Compound, Symmetry, System, experiment, Theory, Remark, Result
monoclinic VTiTe4, "P2/m, no. 10", -, -, vdW-DF-cx, -, net magnetic moment μ 0.22 μ_B/atom
hexagonal TaMoS4, "P-6m2, no. 187", "(0001) plane strained biaxially by +1%, remaining dimensions unchanged", -, PBE+D3(BJ), -, lowest ω_opt(Γ) (< 0 if imaginary) 25.95 cm⁻¹
ZrSi2O6, C222, at 3 GPa, -, DFT (PBEsol), doubtful, orientationally averaged effective hole mass (harmonic average) 1.797 m_0
monoclinic ordered CoNiGe0.5Si1.5, "Pm, no. 6", "(100) plane strained biaxially by -4.5%, remaining dimensions unchanged", -, DFT (PBEsol), -, mean distance to the closest neighbouring atom 2.221 Å; smallest first-neighbour distance of silicon 2.196 Å; maximum first-shell Si–neighbour separation r_max 2.590 Å
hexagonal lithium iodate, -, -, volume = 13.44 Å³/atom (diffraction), DFT-LDA, -, volume 12.1 Å³ per atom
monoclinic Ga6NSb5, "Cm, no. 8", -, -, DFT (PBEsol), -, volume 25.0 Å³ per atom
monoclinic VCuCl2F, "C2/m, no. 12", pressure: 3 GPa, -, optB88-vdW+U, -, highest spin magnetic moment among all atomic sites 2.651 Bohr magnetons
orthorhombic ordered Hf0.4Zr0.2Ti0.4N, "Imm2, no. 44", +1.6% (100) biaxial strain, -, LAK, -, electronic density of states near the Fermi level (within about 0.2 eV) 0.397 states/eV per atom
orthorhombic Ga5N2Sb3, "Imm2, no. 44", pressure: 3 GPa, -, PET-OMat-S (machine-learned potential), -, volume 18.7 Å³ per atom
orthorhombic Ag2MnSi2O6, "Fdd2, no. 43", -, -, PBE+U, -, highest spin magnetic moment among all atomic sites 4.580 Bohr magnetons
LaIn2Sn, P4/mmm, on the lattice of LaSnPb2, -, DFT (r2SCAN), doubtful, electronic density of states near the Fermi level (within about 0.2 eV) 0.639 states/eV per atom; mean carrier speed at the Fermi energy 5.611 10⁵ m/s
rhombohedral Sc4In3N7, "R-3m, no. 166", "R-3m site ordering, fraction of unlike pairs = 43%", -, PET-OMAD-S (machine-learned potential), without LO-TO splitting, highest optical phonon frequency at Γ 616 cm⁻¹
LaIrGe, I41md, on the lattice of LaAlGe, -, DFT (r2SCAN), -, electronic density of states near the Fermi level (within about 0.2 eV) 0.528 states/eV per atom; G_VRH 24.07 GPa; Young's modulus E in the Hill approximation 66.63 GPa; single-crystal elastic constant C11 133.0 GPa; single-crystal elastic constant C12 54.87 GPa; single-crystal elastic constant C13 86.28 GPa
trigonal Sn2PtSe6, "P-3m1, no. 164", pressure: 1.5 GPa, -, PBE+D3(BJ), -, relative volume variation -3.551 %
InAlP2, R3m, -, -, DFT (r2SCAN), -, m_e* 0.36 m_0
TiMoCu, F-43m, -, -, MACE-MPA-0 (machine-learned potential), -, lowest ω_opt(Γ) (< 0 if imaginary) 140.7 cm⁻¹